DFT results

Mn6N2SnZn [P4/mmm, No. 123], ε_[100] = +2%, uniaxial | PET-OMat-S (machine-learned potential) | volume 11.8 A^3/atom
H3Li3MoO3 [R3, No. 146] | MACE-MPA-0 (machine-learned potential) (remark: doubtful: it relaxed to a cell whose proportions differ from the given one's by over 8%) | volume 11.2 A^3/atom
Ge4Ir2NiPt [Pm, No. 6] | DFT-r2SCAN | volume 15.4 A^3/atom
C4Ge4Si6SnTa [Amm2, No. 38] | GFN1-xTB (tight binding) | volume 16.0 A^3/atom
Zr5S2Se4Te4 [P3m1] | rev-vdW-DF2 | volume 26.5 A^3/atom
AsCuSr [I41md, No. 109] | DFT-PBEsol | volume 21.8 A^3/atom
purple plague (AuAl2) [Fm-3m], +2% biaxial strain in the (111) plane | SCAN | volume 18.1 A^3/atom; vs lab value: unstrained AuAl2 (Fm-3m): volume = 18.00 Å³/atom (diffraction)
AuGeInS4 [I-4, No. 82] | DFT-PBEsol | volume 23.3 A^3/atom
β-tungsten, ε_[111] = +1%, uniaxial | SevenNet-l3i5 (machine-learned potential) | volume 16.5 A^3/atom; vs lab value: unstrained W (Pm-3n): volume = 16.42 Å³/atom (diffraction)
zirconium monophosphide [P63/mmc, No. 194] | DFT-PBEsol | volume 18.6 A^3/atom; vs lab value: ZrP (Fm-3m): volume = 18.30 Å³/atom (diffraction)
FeNb6Sb2 [P-62m, No. 189] | DFT-PBEsol | volume 17.7 A^3/atom
dicobalt germanide [Pnma, No. 62], spin polarisation off | DFT-r2SCAN | volume 11.1 A^3/atom
BaAuP [P-6m2] | PET-OMat-S (machine-learned potential) | volume 26.4 A^3/atom
NbWRu2Co2 [Imm2] | DFT-PBEsol | volume 13.4 A^3/atom
copper germanium sulfide [Imm2, No. 44], at 5 GPa | PET-OMAD-S (machine-learned potential) | volume 17.0 A^3/atom
Ca2ScMoO6 [C2/m] | MACE-MPA-0 (machine-learned potential) | volume 12.6 A^3/atom
omega-molybdenum | DFT (LDA) | volume 15.4 A^3/atom; vs lab value: Mo (Im-3m): volume = 15.58 Å³/atom (diffraction)
In4HgTe3 [Pmmm] | DFT-r2SCAN | volume 30.2 A^3/atom
GeNb2Pt2Si [Pmc21, No. 26] | DFT-PBEsol | volume 15.4 A^3/atom
CsHgRbTe [P-43m, No. 215] | LAK | volume 44.3 A^3/atom
FeSbTe [P21/c] | DFT-PBEsol | volume 19.7 A^3/atom
ordered Ta0.5Nb0.5S2 [P-3m1, No. 164] | r2SCAN+D3(BJ) | volume 19.2 A^3/atom
Cd3S3TeZn [P3m1, No. 156], ε_[11-20] = +1%, uniaxial | DFT-r2SCAN | volume 26.2 A^3/atom
PtNb2S6 [C2/m], at 2 GPa | GFN1-xTB (tight binding) (remark: doubtful: it relaxed to a cell whose proportions differ from the given one's by over 8%) | volume 15.5 A^3/atom